First-principles data

Calculations on ScICl (P1) (+0.75% biaxial strain in the (001) plane) with r2SCAN+D3(BJ) yield a longest center-to-vertex distance in the Cl coordination polyhedron of 2.823 Å and an out-of-plane strain normal to (001) of -0.442 %.
Calculations on orthorhombic La3Ni2Ge2 (No. 71) with HSE03+SOC yield a volume of 24 Å³/atom.
With HSEsol, we obtain for trigonal Be3Cd3SeTe5 (No. 156) a theoretical smallest direct gap of 1.482 eV and a hole effective mass mh* harmonically averaged over directions of 0.381 m₀.
Calculations on tetragonal CaLaAuGa (No. 131) with PBEsol yield a volume of 25 Å³/atom.
Calculations on H4CuO2F2 (C2/m) with rev-vdW-DF2 yield a net spin moment of 0.1 μ_B/atom.
With HSE06, we obtain for tetragonal scheelite BiVO4 a strong-absorption onset (α = 10 μm⁻¹) of 3.367 eV, an optical reflectivity at a wavelength of 589 nm of 19.72 %, a 589 nm refractive index of 2.598, an imaginary refractive index (589 nm) of 0.000, a 193 nm refractive index of 2.627 and an imaginary refractive index (193 nm) of 1.320. In the lab, BiVO4 (phase not stated) shows a refractive index of 2.45 (at 670 nm, mean index).
With HSE06, we obtain for U2CoS5 (C2/c) a net spin moment of 0.6 μ_B/atom.
Calculations on In3NAsSb (Cm) (Cm order with 67% unlike pairs) with HSE06 yield a theoretical bandgap energy of 0.0 eV.
Calculations on tetragonal YPO4 (No. 141) with HSE06 yield a theoretical bandgap energy of 0.0 eV. Experiment gives it an optical gap of 8.55 eV (powder, 7 K, exciton peak in VUV luminescence excitation spectrum).
With HSE06+D3, we obtain for rhombohedral Ti3PtS8 (No. 166) (+1.5% biaxial strain in the (0001) plane) an out-of-plane strain normal to (0001) of -0.798 %.
With MS-PBEl, we obtain for orthorhombic MoPtGa (No. 65) (-1% uniaxial strain along [100]) a theoretical bandgap energy of 0.0 eV.
Calculations on LiClF6 (R-3) with PET-MAD-S 1.6+D3(BJ) (machine-learned potential) yield an elastic stiffness coefficient c44 of 9.87 GPa, a polycrystalline Poisson's ratio ν (Hill average) of 0.285, a polycrystalline longitudinal sound velocity of 3.357 km/s, a speed of sound (shear waves, polycrystal) of 1.841 km/s and a Debye temperature derived from elastic moduli of 261.4 K.
With PBEsol, we obtain for tetragonal Rb2GeBr2I2 (No. 139) (+2% biaxial strain in the (001) plane) a theoretical bandgap energy of 1.2 eV.
With TASK, we obtain for triclinic Hg3GeO4 (No. 1) (remark: doubtful) a hole effective mass mh* harmonically averaged over directions of 1.235 m₀.
Calculations on cubic Y2PdAg (No. 225) (on the lattice of Sc2PdAg) with PBEsol yield a theoretical bandgap energy of 0.0 eV.
Calculations on Sn2FeTe2F2 (P-4m2) with HSEsol yield a highest spin magnetic moment among all atomic sites of 3.270 μ_B.